Simulation summary

At the PBEsol level, SnS2 (space group P42/mnm) shows an atomic volume of 23 A^3/atom.
At the PET-OMAD-S (machine-learned potential) level, yttrium hafnate (space group C2/m, no. 12) shows an atomic volume of 16 A^3/atom.
At the PBEsol level, ZrTiSiGe (space group Pmmm) (+2% uniaxial strain along [001]) shows an atomic volume of 17 A^3/atom.
According to PBEsol, MoAg (space group P-6m2) has an atomic volume of 16 A^3/atom.
Experiment gives unstrained Ag3VO4 (C2/c) a volume of 14.58 Å³/atom (100 K, diffraction). At the PET-MAD-S 1.6 (machine-learned potential) level, silver orthovanadate (space group C2/c, no. 15) ((001) in-plane biaxial strain of +3%) shows an atomic volume of 15 A^3/atom.
Experimentally, unstrained Ti4AlN3 (P63/mmc) has a volume of 11.33 Å³/atom (diffraction). At the GFN1-xTB (tight binding) level, Ti₄AlN₃ MAX phase ((0001) in-plane biaxial strain of -1.6%) shows an atomic volume of 10 A^3/atom.
According to PBEsol, NbVO₄ (space group I4₁md, no. 109) (uniaxial [001] strain of -4.5%) has an atomic volume of 11 A^3/atom.
At the PBEsol level, Li2ZnTiH8 (space group P-1) (-3% uniaxial strain along [001]) shows an atomic volume of 8 A^3/atom.
At the PBE level, CsAuCuCl₃ (space group Ama2, no. 40) shows an atomic volume of 32 A^3/atom.
Experimentally, TiCu (P4/mmm) has a volume of 14.08 Å³/atom (diffraction). At the EAM (force field) level, B2 TiCu (space group Pm-3m) (started as CsCl type) shows an atomic volume of 15 A^3/atom.
At the PBEsol level, TaVN2 (space group P4/mmm) shows an atomic volume of 10 A^3/atom.
At the GFN1-xTB (tight binding) level, SnGe (space group I-4m2) (+2.4% biaxial strain in the (001) plane) shows an atomic volume of 29 A^3/atom.
According to LDA, Ga3AlO6 (space group R3) (+2% biaxial strain in the (0001) plane) has an atomic volume of 10 A^3/atom.
Experimentally, LiMgAuSn (F-43m) has a volume of 16.89 Å³/atom (diffraction). According to WC, LiMgAuSn (space group F-43m) has an atomic volume of 18 A^3/atom.
Experiment gives BiFeO3 (R3c) a volume of 12.40 Å³/atom (10 K, diffraction). At the MACE-MPA-0 (machine-learned potential) level, rhombohedral bismuth iron oxide shows an atomic volume of 13 A^3/atom.
According to PBE, La₂ScFeO₆ (space group P4/mmm, no. 123) (external pressure of 3 GPa) has an atomic volume of 12 A^3/atom.
At the r2SCAN level, Ni₂PdIn₃ (space group Cmmm, no. 65) ((001) in-plane biaxial strain of +1%) shows an atomic volume of 18 A^3/atom.
In experiments on YN (Fm-3m), the volume is 14.50 Å³/atom (diffraction). According to PBEsol, yttrium(III) nitride (space group P6₃/mmc, no. 194) (starting from the NiAs-type structure) has an atomic volume of 15 A^3/atom.
At the PBE level, MgZnSn2O6 (space group Pmc21) shows an atomic volume of 11 A^3/atom.
According to r2SCAN, Zr₂Ti₃N₅ (space group C2/m, no. 12) has an atomic volume of 11 A^3/atom.
According to PBEsol, MgNbSc₂ (space group Pmm2, no. 25) (external pressure of 8 GPa) has an atomic volume of 19 A^3/atom.
According to PBE, HfTi₆C₇ (space group R3̄m, no. 166) ((0001) in-plane biaxial strain of -4.5%) has an atomic volume of 10 A^3/atom.
At the PBE level, SnGe₂N₄ (space group Pm, no. 6) shows an atomic volume of 14 A^3/atom.
At the PBE+D3(BJ) level, Hf₂ZrSe₄Te₂ (space group C2/m, no. 12) ((100) in-plane biaxial strain of +1.5%) shows an atomic volume of 27 A^3/atom.
At the PBEsol level, In₃AlSb₂As₂ (space group C2, no. 5) ((100) in-plane biaxial strain of -1.6%) shows an atomic volume of 29 A^3/atom.
Experiment gives unstrained SnSe2 (P-3m1) a volume of 25.64 Å³/atom (diffraction). According to SevenNet-0+D3(BJ) (machine-learned potential), 1T-stannic selenide (uniaxial [11̄00] strain of +3%) has an atomic volume of 25 A^3/atom.
At the PBEsol level, PtNiAl₃ (space group P3m1, no. 156) (external pressure of 4 GPa) shows an atomic volume of 14 A^3/atom.
In the lab, unstrained K6Si2O7 (P21/c) shows a volume of 17.05 Å³/atom (diffraction). According to PBEsol, K₆Si₂O₇ (space group P2₁/c, no. 14) (uniaxial [010] strain of +0.8%) has an atomic volume of 17 A^3/atom.
According to PET-MAD-S 1.6 (machine-learned potential), WPb₂ (space group P6₂22, no. 180) ((0001) in-plane biaxial strain of -1%) has an atomic volume of 22 A^3/atom.
At the r2SCAN level, Y₃GeN₃O₂ (space group Fmm2, no. 42) ((001) in-plane biaxial strain of +1.5%) shows an atomic volume of 13 A^3/atom.
At the PBEsol+D3(BJ) level, Mg₃ZnGe₂O₈ (space group R3̄m, no. 166) shows an atomic volume of 10 A^3/atom.
At the PBE+D3 level, Sn₃GeTe₈ (space group P2/m, no. 10) shows an atomic volume of 30 A^3/atom.